Computed values

LiAlH4 in Pnma
functional: DFT-r2SCAN
average volume per atom: 11.4 Å^3/atom
measured: LiAlH4 (P21/c): volume 11.47 Å³/atom (diffraction)

nickel iron niobium oxide Ni2FeNbO6 in R3
functional: r2SCAN+U
average volume per atom: 10.5 Å^3/atom

Co2Zn2Al intermetallic in I4/mmm
functional: r2SCAN+rVV10
magnetic moment per atom: 0.00 μB/atom

NaCuIn2Te4 in I-4
functional: r2SCAN+rVV10
average volume per atom: 33.4 Å^3/atom

TiP3N6 in C2/c
functional: r2SCAN+rVV10
energy relative to competing phases: 32 meV atom⁻¹
cohesive energy E_c: 5.20 eV/atom
electronic density of states at the Fermi level N(E_F): 0.10 per eV per atom

silver zinc cobalt sulfide Ag2ZnCoS3 in Cc
functional: HSE06+D3
formation enthalpy: -0.44 eV/atom

Ba3Ca4Gd3Lu3NiTe12 in R3
functional: DFT-r2SCAN
remark: the magnetic order is undecided
largest atomic magnetic moment: 7.07 μB
J_s: 0.09 T
lowest energy among non-FM spin configurations, referenced to FM: -16 meV per magnetic atom

ScMoSbO6 in P-1
functional: r2SCAN+rVV10
mass per unit volume: 4.65 g cm⁻³
energy relative to competing phases: 34 meV atom⁻¹
cohesive energy E_c: 5.78 eV/atom

cobalt scandium selenide Co2Sc2Se5 in Cm
functional: r2SCAN+rVV10
formation enthalpy: -1.20 eV/atom

ThMnAl in Imma, (001) surface
functional: DFT-r2SCAN
surface formation energy: 1.45 J m-2

MnSn(PO4)2 in P21/m
functional: r2SCAN+U
shear modulus μ: 39 GPa
modulus of elasticity: 89 GPa

Nb4GaC3 in P63/mmc
functional: DFT-r2SCAN
shear modulus μ: 150 GPa
modulus of elasticity: 370 GPa

Ho2Mn2Fe2Si2CN in C2/m
functional: DFT-r2SCAN
formation enthalpy: -0.69 eV/atom

ZnAl2SnO6 in Cm
functional: PET-MAD, harmonic, on a structure that the potential relaxed and DFT didn't
minimum optical mode frequency at Γ from a machine-learning force field (MLFF, imaginary modes negative): 42 cm⁻¹
highest Γ-point phonon frequency without LO-TO splitting (machine-learning potential): 817 cm⁻¹
lowest phonon frequency at cell-doubling wavevectors from a machine-learning potential (negative if imaginary): 21 cm⁻¹
MLIP minimum phonon frequency ω_min (negative if imaginary, otherwise 0): 0 cm⁻¹
maximum phonon frequency (machine-learning potential): 817 cm⁻¹
average vibrational frequency calculated with a machine-learned force field: 417 cm⁻¹

BaCa2MnPHF4 in R3m
functional: DFT-r2SCAN
largest atomic magnetic moment: 3.84 μB
J_s: 0.00 T
lowest energy among non-FM spin configurations, referenced to FM: -163.5 meV per magnetic atom

barium cobalt oxide BaCoO3 in Pm-3m, double counting: following, bands: pbesol, kelvin: 600
functional: PBEsol+DMFT at 600 K
DMFT magnetic-ion character of the band-edge states (lesser of the two edge values, 0 if there is no gap or a broad band defines it): 0.00 %

chromium germanide CrGe in P213
functional: DFT-r2SCAN
average volume per atom: 14.7 Å^3/atom

AgPSe in Pnma
functional: G0W0@HSE06 with spin-orbit coupling
E_inv (G0W0, negative for inverted bands): 0.28 eV
classification margin from one-shot GW: 0.28 eV

gallium carbide Ga3C in C2
functional: DFT-r2SCAN
magnetic moment per atom: 0.00 μB/atom

TiO in Pm-3m
functional: r2SCAN+U
B_0: 194 GPa

W5MnIr6 intermetallic in Pmm2, double counting: fixed, bands: r2scan, kelvin: 600
functional: r2SCAN+DMFT at 600 K with a fixed double counting, paramagnetic
band gap of the paramagnetic state from DMFT: 0.0 eV
DMFT quasiparticle mass enhancement m*/m_b: 1.31
γ_DMFT per f.u.: 21.6 mJ/(mol K²)
long-time local moment from DMFT: 1.00 μB
instantaneous local moment (DFT+DMFT): 2.35 μB

LiBe3BO5 in P21
functional: DFT-r2SCAN
magnetic moment per atom: 0.00 μB/atom

calcium hafnium oxide CaHf2O5 in P21/c
functional: DFT-HSE06
calculated band gap E_g: 5.38 eV

magnesium nickel antimonide Mg3NiSb in P4/nmm
functional: r2SCAN+rVV10
mass per unit volume: 3.99 g cm⁻³
energy relative to competing phases: 121 meV atom⁻¹
cohesive energy E_c: 2.81 eV/atom
electronic density of states at the Fermi level N(E_F): 0.30 per eV per atom

thallium titanium oxide Tl4TiO4 in P21/m
functional: DFT-r2SCAN
calculated band gap E_g: 1.11 eV

lithium nickel oxide LiNiO2 in Cc
functional: r2SCAN+U
largest atomic magnetic moment: 0.99 μB
J_s: 0.00 T
lowest energy among non-FM spin configurations, referenced to FM: -6.4 meV per magnetic atom

MgV6O15 in Cm, (20-1) surface
functional: DFT-r2SCAN
surface formation energy: 0.47 J m-2

nickel tin telluride NiSnTe3 in Cm
functional: PET-MAD, harmonic, on a structure that the potential relaxed and DFT didn't
minimum optical mode frequency at Γ from a machine-learning force field (MLFF, imaginary modes negative): -1 cm⁻¹
highest Γ-point phonon frequency without LO-TO splitting (machine-learning potential): 229 cm⁻¹
lowest phonon frequency at cell-doubling wavevectors from a machine-learning potential (negative if imaginary): -12 cm⁻¹
MLIP minimum phonon frequency ω_min (negative if imaginary, otherwise 0): -12 cm⁻¹
maximum phonon frequency (machine-learning potential): 229 cm⁻¹

TiNb5Mn9Sn5 intermetallic in I-4
functional: DFT-r2SCAN
mass per unit volume: 7.95 g cm⁻³
energy relative to competing phases: 37 meV atom⁻¹
cohesive energy E_c: 4.23 eV/atom
electronic density of states at the Fermi level N(E_F): 0.52 per eV per atom

Li9Fe6V(PO4)8 in Pm
functional: r2SCAN+U
remark: the magnetic order is undecided
largest atomic magnetic moment: 3.46 μB
J_s: 0.04 T
lowest energy among non-FM spin configurations, referenced to FM: -10 meV per magnetic atom

BeCN2 in R-3m
functional: DFT-r2SCAN
formation enthalpy: -0.23 eV/atom

Na4CdOF4 in P42/m
functional: DFT-r2SCAN
mass per unit volume: 3.99 g cm⁻³
energy relative to competing phases: 38 meV atom⁻¹
cohesive energy E_c: 3.75 eV/atom